Within HSE06 hybrid DFT, Ba4GeAs4 (P-43n, No. 218) is found to have a theoretical minimum direct energy gap of 1.47 eV and a theoretical band-gap energy (incl. SOC) of 1.36 eV.
Within r2SCAN meta-GGA, CdZnTeSe (R3m, No. 160) is found to have a theoretical minimum direct energy gap of 1.17 eV.
CaMnSnO4 (Imma, No. 74) was studied in r2SCAN+U, where its theoretical minimum direct energy gap equals 1.74 eV.
SrBe3O4 (P-62c, No. 190) was studied in HSE06 hybrid DFT, where its theoretical minimum direct energy gap equals 5.73 eV.
Within HSE06 hybrid DFT, LiGdO2 (Pnma, No. 62) is found to have a theoretical minimum direct energy gap of 5.98 eV and a theoretical band-gap energy (incl. SOC) of 5.93 eV.
Within HSE06 hybrid DFT, Bi3ScO6 (Ia-3, No. 206) is found to have a theoretical minimum direct energy gap of 3.29 eV.
Within HSE06 hybrid DFT, Rh2TeO6 (P42/mnm) is found to have a theoretical minimum direct energy gap of 1.71 eV.
KLaTa2O7 (Amm2) was studied in HSE06 hybrid DFT, where its theoretical minimum direct energy gap equals 4.10 eV.
CuPtSbS3 (P212121) was studied in r2SCAN+rVV10, where its theoretical minimum direct energy gap equals 0.75 eV.
Within HSE06 hybrid DFT, Zn3V2O8 (Cmce, No. 64) is found to have a theoretical minimum direct energy gap of 4.38 eV. Experimentally, it has a band gap of 2.96 eV (powder, UV-vis absorption edge with integrating sphere).
Within HSE06 hybrid DFT, TlFeF6 (R-3, No. 148) is found to have a theoretical minimum direct energy gap of 4.42 eV, a D_calc of 5.06 g/cm3 and a formation energy with respect to competing phases of 9 meV per atom.
Within HSE06 hybrid DFT, HgP (Pa-3, No. 205) is found to have a theoretical minimum direct energy gap of 0.93 eV.
Within HSE06 hybrid DFT, Cu2SiS3 (Cmc21, No. 36) is found to have a theoretical minimum direct energy gap of 2.65 eV. When Cu2SiS3 (Cc) is measured, the band gap is 2.56 eV (powder).
Within r2SCAN0, Mg7Al22O40 (Cm, No. 8) is found to have a theoretical minimum direct energy gap of 7.05 eV, a D_calc of 3.68 g/cm3 and a formation energy with respect to competing phases of 44 meV per atom.
Within r2SCAN0, pyrochlore Dy2Sn2O7 (remark: 4f levels left out) is found to have a theoretical minimum direct energy gap of 5.93 eV.
LiBaBO3 (P21/c, No. 14) was studied in r2SCAN meta-GGA, where its theoretical minimum direct energy gap equals 5.05 eV.
Within HSE06 hybrid DFT, CaLaGa3S7 (P21, No. 4) is found to have a theoretical minimum direct energy gap of 3.32 eV.
Within r2SCAN+U, Zn3CoFe8O16 (Cm) is found to have a theoretical minimum direct energy gap of 1.30 eV.
Ca2Bi10O17 (P1, No. 1) was studied in HSE06 hybrid DFT, where its theoretical minimum direct energy gap equals 3.51 eV and its theoretical band-gap energy (incl. SOC) equals 3.26 eV.
Within HSE06 hybrid DFT, TaSb3O8 (Pc) is found to have a theoretical minimum direct energy gap of 3.84 eV and a theoretical band-gap energy (incl. SOC) of 3.48 eV.
Within HSE06 hybrid DFT, Na3BS3 (C2/c) is found to have a theoretical minimum direct energy gap of 3.77 eV.
Within HSE06 hybrid DFT, Ga4SnSb2Se (I-42m, No. 121) is found to have a theoretical minimum direct energy gap of 0.66 eV.
Within HSE06 hybrid DFT, lambda-LaBO3 is found to have a theoretical minimum direct energy gap of 6.70 eV, a D_calc of 5.31 g/cm3 and a formation energy with respect to competing phases of -62 meV per atom. In experiments on LaBO3 (high-temperature monoclinic, P21/m), the density is 5.06 g/cm³ (directly measured density).
Cu2ZnSiTe2S2 (P1, No. 1) was studied in HSE06 hybrid DFT, where its theoretical minimum direct energy gap equals 2.05 eV and its theoretical band-gap energy (incl. SOC) equals 1.99 eV.